orthorhombic aluminum monosulfide (Pnnm, #58) / PBEsol / atomic volume: 23 Å³/atom
FeB-type zirconium monogermanide / LDA / atomic volume: 18 Å³/atom
cubic Ba₂BiTaO₆ (Fm3̄m, #225), at 2.5 GPa / revTPSS / atomic volume: 16 Å³/atom
V8Re (I4/mmm) / MACE-MPA-0 (machine-learned potential) / atomic volume: 14 Å³/atom
tetragonal Sc₁₂AlSn₃ (P4/mmm, #123) / MACE-MPA-0 (machine-learned potential) / atomic volume: 23 Å³/atom
orthorhombic barium metasilicate (P2₁2₁2₁, #19), +1.2% biaxial strain parallel to (001) / r2SCAN / atomic volume: 16 Å³/atom
PdSiSe3 (C2/m), +2% uniaxial strain along [100] / r2SCAN+rVV10 / atomic volume: 24 Å³/atom
trigonal RbAgPtF₆ (P312, #149) / r2SCAN / atomic volume: 19 Å³/atom
orthorhombic Co₅Ni₇ (Cmmm, #65) / MACE-MPA-0 (machine-learned potential) / atomic volume: 11 Å³/atom
monoclinic Ba₂CaTaS₆ (C2/m, #12) / r2SCAN / atomic volume: 26 Å³/atom
orthorhombic MnCo₂Zn₃ (Cmmm, #65), +0.5% biaxial strain parallel to (001) / PBEsol / atomic volume: 12 Å³/atom
AlB2-type zirconium diboride (P6/mmm, #191) / SOGGA / atomic volume: 10 Å³/atom [measured: volume = 10.18 Å³/atom (diffraction)]
tetragonal Co₂Al₃ (I4/mmm, #139) / EAM (force field) (remark: doubtful: it relaxed to a cell whose proportions differ from the given one's by over 8%) / atomic volume: 12 Å³/atom
GaAlBSb3 (Cm) / HSE06 / atomic volume: 25 Å³/atom
Li2Ga2SiS6 (Cc) / MACE-MPA-0+D3(BJ) (machine-learned potential) / atomic volume: 20 Å³/atom
trigonal Ti₂TaV₃C₄ (P3̄m1, #164), at 16 GPa / HSE06 / atomic volume: 11 Å³/atom
trigonal Sr₂CoZnO₂S₂ (P3m1, #156) / BEEF-vdW / atomic volume: 20 Å³/atom
orthorhombic La₂Pt₂Ag (Cmmm, #65) / PBEsol / atomic volume: 24 Å³/atom
C6Cl6 (P21/c), -0.5% biaxial strain in the (100) plane / HSE06+D3 / atomic volume: 20 Å³/atom
monoclinic Ti₂PdNiSi₄ (Pm, #6), uniaxial strain ∥ [010]: -2.4% / HSE06 / atomic volume: 14 Å³/atom
In5GaN3As3 (Cm) / r2SCAN / atomic volume: 20 Å³/atom
cubic CrCu₇ (Fm3̄m, #225) / HISS / atomic volume: 13 Å³/atom
VNi5 (C2/m) / PBEsol / atomic volume: 11 Å³/atom
cubic NbMn₂Ga (Fm3̄m, #225), AFM stacking of FM (110) layers / HSE12 / atomic volume: 16 Å³/atom
tetragonal Na₂NbBr₄I₂ (I4/mmm, #139) / PET-OMat-S (machine-learned potential) / atomic volume: 35 Å³/atom
monoclinic Ga₆AlInAs₇Sb (Cm, #8), uniaxial strain ∥ [001]: -1.5% / PBEsol / atomic volume: 24 Å³/atom
tetragonal MnCoFe₂ (P4/mmm, #123), uniaxial strain ∥ [001]: +0.75% / MACE-MPA-0 (machine-learned potential) / atomic volume: 12 Å³/atom
CoNi2Cu2 (P-3m1) / MACE-MPA-0 (machine-learned potential) / atomic volume: 11 Å³/atom
rhombohedral InGa₃Sb₂As₂ (R3m, #160), at 8 GPa / r2SCAN / atomic volume: 24 Å³/atom
rhombohedral carbon dioxide (R3̄c, #167) / rVV10 / atomic volume: 14 Å³/atom [measured: CO2 (Pa-3): volume = 14.82 Å³/atom (150 K, diffraction)]
kesterite-type CZTSe / SG4 / atomic volume: 23 Å³/atom [measured: Cu2ZnSnSe4 (I-42m): volume = 22.93 Å³/atom (diffraction)]
orthorhombic Rh₂Co₃PtAl₂ (Pmmm, #47) / HSE06 / atomic volume: 13 Å³/atom